FeMnO6Te (space group Pc) was studied in r2SCAN+U, where its volume equals 10.8 Å3/atom.
O4SiTh (space group I41/amd) was studied in HSE06, where its volume equals 13.4 Å3/atom. Experimentally, it has a volume of 13.43 Å³/atom (diffraction).